First-principles data

- CsTi2OTe2 in P4/mmm: r2SCAN V/N 25.8 Å³ per atom
- IrSc₂ in Fd-3m: r2SCAN V/N 19.2 Å³ per atom
- SnPdF₆ in Fm-3m: HSE06 V/N 17.7 Å³ per atom
- AgBaO₂Cl in Cmcm: r2SCAN+rVV10 V/N 20.9 Å³ per atom
- UOF₂ in P6₃/mmc: r2SCAN+rVV10 V/N 12.2 Å³ per atom
- BiTlCl₄ in C2/c: PBE V/N 34.6 Å³ per atom
- CrZrB₄ in Cmmm, NSP calculation: PBE V/N 9.0 Å³ per atom
- NbTlCs₂Te₄ in Fddd: r2SCAN+rVV10 V/N 45.6 Å³ per atom
- KBO2 in R32: HSE06 V/N 16.1 Å³ per atom [measured: KBO2 (R-3c): volume = 14.37 Å³/atom (diffraction)]
- SrZr2N2Br4 in P21/m: r2SCAN+rVV10 V/N 26.5 Å³ per atom
- ZrBeN₂ in P3m1: r2SCAN V/N 10.7 Å³ per atom
- Pd₂MnTiSb₂ in I-42d: PBE V/N 20.2 Å³ per atom